First-principles data

At the DFT-PBEsol level, LiAl2Se3I in Cm, #8 shows a net moment of 0.00 μB per atom.
According to DFT-r2SCAN, MgOsSi in P4/nmm, #129 has a density of 8.00 g/cm³, an energy above competing phases of 59 meV/atom, a cohesive energy of 5.15 eV/atom and a states at Fermi level of 0.32 per eV per atom.
At the a learned potential, which relaxed it where DFT didn't level, Zr5Sn in P-62m, #189 shows a volume, as a learned potential alone relaxes it of 22.44 Å³ per atom, a formation energy, as a learned potential alone relaxes it of -0.224 eV per atom and an energy above rivals, as a learned potential alone relaxes it of 75 meV per atom.
At the r2SCAN+rVV10 level, GeH2 in Pnma shows a volume of 13.5 Å³ per atom.
At the DFT-HSE06 level, A-type Y2O3 in P-3m1, #164 shows an energy of formation of -3.65 eV per atom. Experiment gives Y2O3 (Ia-3) a formation enthalpy of -1907 kJ/mol, or -3.953 eV/atom (298 K).
At the r2SCAN+rVV10 level, CsZnP in P4/nmm, #129 (remark: or more) shows a hole mass in the heaviest direction of 50 mₑ.
According to HSE06 with spin-orbit coupling, AuSbTe in Pca21, #29 has a band gap with spin-orbit coupling in HSE06 of 0.60 eV, a spin splitting at the valence edge in HSE06 of 39 meV, a Rashba coefficient of the valence edge in HSE06 of 0.74 eV Å, a share of the valence edge's spins on one axis in HSE06 of 100 %, an overall share of the valence edge's spins on one axis in HSE06 of 62 % and a spin splitting at the conduction edge in HSE06 of 91 meV.
According to r2SCAN+rVV10, from the Fermi surface, Cs3PtGe4 in P42/mcm, #132 has a mean plasma frequency of 2.28 eV.
At the r2SCAN+rVV10 level, Sr2NBr in R-3m, #166 shows a calculated least direct gap of 2.21 eV.
At the DFT-r2SCAN level, Y5Al2Sb in Cmcm, #63 shows a net moment of 0.00 μB per atom.
According to phonons alone in r2SCAN, at 300 K, Sc3Be8P8 in P-3m1, #164 has a mean free path of electrons at 300 K in r2SCAN of 9.4 nm.
At the r2SCAN+rVV10 level, CsTa3Te3 in P63/m shows a density of 8.19 g/cm³.
According to DFT-r2SCAN, MoO3·H2O in P21/c, #14 has an electronic permittivity of 4.43.
According to r2SCAN+rVV10, TlSbTe2 in R-3m, #166 has a volume of 33.3 Å³ per atom. Measurements on TlSbTe2 (R-3m) find a volume of 32.93 Å³/atom (diffraction).
At the r2SCAN+rVV10 level, ZnSeO4 in Pnma, #62 shows a density of 4.72 g/cm³, an energy above competing phases of -42 meV/atom and a cohesive energy of 3.71 eV/atom.
At the a fit to the RPA's screening (on r2SCAN's bands) level, RbLi2AcF6 in P4/mmm shows an inverse range of the screening of 1.49 Å⁻¹.
At the DD-r2SCANH with spin-orbit coupling level, Li3NbS4 in I-42m shows a calculated band gap of 4.22 eV.
According to r2SCAN with independent particles and G0W0's gap, La2O2S in Amm2, #38 has an electronic permittivity by independent particles of 4.28. Experimentally, La2O2S (P-3m1) has an electronic permittivity of 4.67.
According to DFT-HSE06, Tl2GeAs2S6 in P-3, #147 has a calculated least direct gap of 1.51 eV.
According to DFT-r2SCAN, Tl2Te2Br in I4/mmm, #139 has an energy of formation of -0.49 eV per atom.
At the r2SCAN+rVV10 level, Sr3As11P3 in P21 (remark: without LO-TO splitting) shows a top optical phonon of 358 cm⁻¹.
According to r2SCAN+rVV10, KAlAs2 in P42/mnm, #136 has a density of 3.40 g/cm³, an energy above competing phases of 23 meV/atom and a cohesive energy of 3.29 eV/atom.
According to DFT-HSE06, CuBO2 in I-42d, #122 has a volume of 8.0 Å³ per atom.
At the DFT-HSE06 level, TlPb2BiO4 in P4mm, #99 shows an energy of formation of -0.94 eV per atom.
According to DFT (LDA), SrIn3 in P63/mmc (compare: mixture) has a volume in LDA of 26.19 Å³ per atom and a formation energy in LDA of -0.405 eV per atom.
According to r2SCAN+rVV10, Y3Si2C2 in Cmmm, #65 has an energy of formation of -0.64 eV per atom.
According to DFT-HSE06, Sb2O3 in Pnma, #62 has an energy of formation of -1.27 eV per atom. In the lab, Sb2O3 (phase not stated) shows a formation enthalpy of -690.2 kJ/mol (298 K).
At the DFT-r2SCAN level, Cs2CdP2O7 in Pnma, #62 shows a density of 4.04 g/cm³, an energy above competing phases of -22 meV/atom and a cohesive energy of 4.75 eV/atom.
According to G₀W₀@r2SCAN (with r2SCAN's spin-orbit coupling added), CsNaO in Pmn21, #31 has a calculated least direct gap by G0W0 with spin-orbit coupling of 3.46 eV and a calculated excess of the least direct gap over the band gap by G0W0 with spin-orbit coupling of 0.06 eV.
At the r2SCAN+D4 level, NbWNO7 in Imm2, #44 shows a volume of 12.2 Å³ per atom.
According to DFT-r2SCAN, Cu3ScCl6 in R-3, #148 has a net moment of 0.00 μB per atom.
At the r2SCAN+rVV10 level, PbGe5Te6 in P3m1, #156 shows an energy of formation of -0.08 eV per atom.